Computed values

monoclinic ZnCd$_2$Se$_3$ (space group Cm) by HSE06 → V/N 27.0 Å³/atom
orthorhombic PdSrH$_4$ (space group Immm) by PBEsol → V/N 11.8 Å³/atom
tetragonal AlN (space group P4$_2$/mnm), uniaxially strained by +3% along [110] by SCAN → V/N 11.0 Å³/atom [experiment: unstrained AlN (P63mc): volume = 10.43 Å³/atom (diffraction)]
orthorhombic Ga$_2$Ba$_2$O$_5$ (space group Imma) by HSE06 → V/N 14.4 Å³/atom
Sc3PdGa2 (space group P4/mmm) by mBEEF → V/N 18.4 Å³/atom
triclinic In$_3$AlP$_2$AsSb (space group P1) by HSE06 → V/N 27.0 Å³/atom
orthorhombic PdTi$_5$ (space group Cmmm), uniaxially strained by +3% along [100] by BEEF-vdW → V/N 16.7 Å³/atom
hexagonal diamond Si (space group P6$_3$/mmc), uniaxially strained by -0.5% along [0001] by LDA → V/N 19.5 Å³/atom [experiment: unstrained Si (Fd-3m): volume = 20.02 Å³/atom (diffraction)]
SrCaLa4In2N2 (space group I4/mmm) by r2SCAN → V/N 26.9 Å³/atom
TiAl (space group P21/m) by rev-vdW-DF2 → V/N 16.0 Å³/atom
GeSb2S2Te2 (space group R3m) by optB88-vdW → V/N 28.7 Å³/atom
MgLaPdSi2 (space group I-4m2) by MACE-MPA-0 (machine-learned potential) → V/N 19.5 Å³/atom
rhombohedral graphite (C) (space group R$\bar{3}$m), uniaxially strained by +1% along [11$\bar{2}$0] by GFN1-xTB (tight binding) → V/N 8.6 Å³/atom [experiment: unstrained C (R-3m): volume = 8.74 Å³/atom (diffraction)]
tetragonal W$_3$Ta (space group P4/mmm) by EAM (force field) → V/N 16.3 Å³/atom
tetragonal AlMnSi (space group I4mm) by r2SCAN → V/N 11.9 Å³/atom
orthorhombic Co$_2$Nb (space group Immm) by PET-OMat-S (machine-learned potential) → V/N 13.1 Å³/atom [experiment: Co2Nb (Fd-3m): volume = 12.95 Å³/atom (diffraction)]
orthorhombic CoMn$_3$La$_2$Ge$_4$ (space group C222) by r2SCAN → V/N 19.3 Å³/atom
tetragonal PtRh$_2$Ru (space group I$\bar{4}$m2) by r2SCAN+SOC → V/N 14.0 Å³/atom
trigonal SnTaSSe$_3$ (space group P3m1) by rVV10 → V/N 24.3 Å³/atom
orthorhombic ZnCu$_2$SiS$_2$Se$_2$ (space group Fmm2), under 2 GPa by PBEsol → V/N 18.6 Å³/atom
monoclinic ordered In$_{0.5}$Ga$_{0.5}$Se (space group C2/c) by LDA (remark: doubtful) → V/N 24.3 Å³/atom
monoclinic In$_3$AuBa$_2$ (space group Cm) by r2SCAN → V/N 31.1 Å³/atom
2H-WSe$_2$ (space group P6$_3$/mmc), uniaxially strained by -3% along [11$\bar{2}$0] by GFN1-xTB (tight binding) → V/N 18.4 Å³/atom [experiment: unstrained WSe2 (P63/mmc): volume = 20.26 Å³/atom (diffraction)]
L12 Pt3In (space group Pm-3m) by HSE06 → V/N 16.1 Å³/atom [experiment: volume = 15.86 Å³/atom (diffraction)]
trigonal SnAl$_2$ZnO$_6$ (space group P$\bar{3}$m1), +0.8% equibiaxial strain in (0001) by MACE-MPA-0+D3(BJ) (machine-learned potential) → V/N 11.2 Å³/atom
orthorhombic Ga$_5$Ti$_3$ (space group Pmmm) by PBEsol → V/N 15.2 Å³/atom
tetragonal ZnRhV (space group P4/nmm), -2% equibiaxial strain in (001) by PBEsol → V/N 13.0 Å³/atom
tetragonal Mn$_2$NbTi (space group P4/mmm) by rev-vdW-DF2 → V/N 13.6 Å³/atom
monoclinic Pt$_5$Ta (space group P2/m) by PBEsol → V/N 15.3 Å³/atom
tetragonal NiAu$_5$ (space group P4/mmm) by HISS → V/N 16.3 Å³/atom
Pd2Ni4ZnCd5 (space group I4/mmm), at 1.5 GPa by PBEsol → V/N 14.5 Å³/atom
orthorhombic ordered Mg$_3$In$_{0.5}$Al$_{0.5}$ (space group Amm2) by r2SCAN → V/N 21.6 Å³/atom